DFT results

Fe5Co6Pt2Cu in P4mm | PET-OMat-S (machine-learned potential) | volume 12.1 Å³ per atom
HInO2 in Pa-3, started as P213 | DFT (LDA) | energy relative to the Pmn21 structure 28.35 meV/atom
zinc-blende InP in F-43m, +1% biaxial strain in the (001) plane | SCAN | calculated smallest direct gap 0.870 eV [lab value: unstrained InP (cubic (-43m), F-43m): band gap 1.35 eV]
cubic perovskite cesium cadmium fluoride in Pm-3m, +1% (111) biaxial strain | DFT (LDA) (remark: doubtful) | hole mass (harmonic mean over directions) 1.012 m_e
AlB2N2P in Cm | DFT-PBEsol | calculated smallest direct gap 1.803 eV
sodium hexafluoroindate in Fm-3m, pressure: 10 GPa | HSE06@PBE | calculated smallest direct gap 7.312 eV
WSeTe in P-6m2 | rev-vdW-DF2 (remark: doubtful: the gap is so narrow that the bands may be crossed or inverted) | calculated band gap 0.11 eV
TiVP2 in Imm2, +0.8% (010) biaxial strain | SevenNet-0 (machine-learned potential) | volume 14.5 Å³ per atom
Co4GeSi3 in R3, uniaxial [11-20] strain of +1% | GFN1-xTB (tight binding) | volume 11.6 Å³ per atom
YIn4N5 in Immm, in the unit cell of YSc4N5 | DFT-PBE | mean distance to the nearest neighbour 2.277 Å | mean distance from the In site to its 6 nearest neighbours 2.293 Å
Nb2HfCN2 in I4/mmm | DFT-PBE | density of states at the Fermi level 0.434 states/eV per atom
CuBiCl4 in C2/m | DFT (LDA) (remark: doubtful: it relaxed to a cell whose proportions differ from the given one's by over 8%) | volume 22.2 Å³ per atom
cubic perovskite silver tantalate, -3% (001) biaxial strain | revPBE | calculated band gap 1.81 eV
Al2SbAs in P-4m2 | GW (G0W0 from PBE) | calculated smallest direct gap 1.344 eV
NiCuAl2 in P4/mmm, uniaxial [001] strain of +2% | DFT-PBEsol | mean transverse strain -0.787 %
half-Heusler TiRuSb | AM05 | volume 19.1 Å³ per atom
Li2MgZrO4 in I-4m2, uniaxial [001] strain of +0.8% | optB86b-vdW | volume 10.0 Å³ per atom
2H-tin disulfide, +0.8% (0001) biaxial strain | PBE+D3(BJ) | hole mass (harmonic mean over directions) 0.477 m_e | energy relative to the unstrained cell 1.284 meV/atom | mean in-plane stress, positive in tension 1.129 GPa
Pb2ZrSnO6 in I4mm | DFT-PBE | lowest optical phonon at the zone centre (negative if imaginary) -77.66 cm⁻¹
ZrSi3Ge4 in P3m1 | DFT-PBE | energy of formation 0.15 eV per atom
ZnGeTe2 in R-3m | DFT-PBEsol | volume 24.0 Å³ per atom
Sr2Pd2In in C2/c | DFT-PBEsol | volume 24.9 Å³ per atom [lab value: volume 25.54 Å³/atom (diffraction)]
indium monosulfide, 2D slab, uniaxial ε = +1.2% along the shortest lattice translation | AM05 | calculated band gap 1.82 eV
Fe3Co2Ni in Cmmm | PET-OMat-S (machine-learned potential) | volume 11.4 Å³ per atom
Ti2AgCu in P4mm, -0.75% (001) biaxial strain | PET-OMat-S (machine-learned potential) | volume 15.7 Å³ per atom
cotunnite-type strontium hydride, under biaxial strain of -3.6% in the (001) plane, other dimensions fixed | DFT-PBE (remark: without LO-TO splitting) | top optical phonon 1102 cm⁻¹
Cu2WS2Se2, sheet, +0.8% biaxial strain in its plane | DFT-PBE | hole mass (harmonic mean over directions) 0.531 m_e
cubic CsGeCl3 in Pm-3m | MS2 | volume 29.2 Å³ per atom
Au4CuAgSn6 in P3m1, +1.5% strain along the [0001] axis, no transverse cell relaxation | DFT-PBEsol | density of states within about 0.4 eV of the Fermi level 0.348 states/eV per atom | uniaxial stress, positive in tension 2.339 GPa
HfNiSi2 in Pmn2_1 | DFT-PBEsol | lattice constant a 3.830 Å | lattice constant b 5.616 Å | lattice constant c 5.128 Å | density 8.832 g/cm³ | mean distance to the nearest neighbour 2.437 Å | shortest distance from Ni to its first shell of neighbours 2.349 Å
Ag2Cu3NiSn2 in R3m, pressure: 3 GPa | DFT-r2SCAN | volume 15.1 Å³ per atom
TaWS4 in P-6m2 | rVV10 | density of states within about 0.2 eV of the Fermi level 0.408 states/eV per atom